crystal, symmetry, case, method, remark, result, observed
Al2AsSb, P-4m2, at 1 GPa, DFT (r2SCAN), -, average volume per atom 25.6 A^3/atom, -
sphalerite zinc selenide, -, at 4 GPa, GW (G0W0 from PBE), -, calculated energy band gap 2.66 eV, "ZnSe (F-43m) at ambient pressure: band gap = 2.67 eV (300 K, direct)"
ordered Mg0.5Zn0.5, Pmma, -, MACE-MPA-0 (machine-learned potential), -, average volume per atom 17.9 A^3/atom, -
Ni2Si2Zr, I4/mmm, -, DFT-PBEsol, -, cell parameter a 3.732 Å; c-axis length 9.635 Å; calculated density 6.552 g/cm³; average nearest-neighbor distance 2.374 Å, "a = 3.75, c = 9.68 Å (diffraction)"
GaScN2, R-3m, -, DFT-PBEsol, without LO-TO splitting, highest phonon wavenumber at q = 0 (without LO–TO splitting) 660 1/cm, -
AgIr2Ti, P4/mmm, -, DFT-PBE, -, average volume per atom 15.2 A^3/atom, -
InW3, Fm-3m, -, PET-MAD-S 1.6 (machine-learned potential), -, ΔE_f 0.59 eV atom⁻¹, -
In2Ni, I4/mcm, -, MACE-MPA-0 (machine-learned potential), -, bulk modulus 72 GPa, -